DFT results

r2SCAN linear response run on CoCsO2 (C2/c), transition: Néel finished: Weiss temperature from linear-response exchange parameters = -626 K, width of the magnon spectrum calculated by linear response = 124 meV, magnon velocity from linear response = 44.3 km/s
PBEsol+DMFT at 600 K run on FeCoK2O4 (I-4), double counting: following, kelvin: 600 finished: relative spectral weight of the magnetic ions at the poorer edge of that gap = 49 %
r2SCAN+D4 run on PaXeF9 (P1) finished: mass density = 5.18 g/cc
PBE run on CuS6 (C2) finished: magnetic moment = 0.00 Bohr magnetons per atom
HSE06 run on LiSbO3 (C2/m) finished: volume per atom = 11.6 Å^3/atom [lab value: LiSbO3 (Pnna): volume 10.78 Å³/atom (diffraction)]
r2SCAN+rVV10 run on AuBi2LiSe4 (C2/c) finished: formation energy = -0.52 eV/atom
r2SCAN run on CaMn2 (P63/mmc) finished: formation energy = 0.08 eV/atom
r2SCAN run on Au7KRb2 (R3m) finished: volume per atom = 26.8 Å^3/atom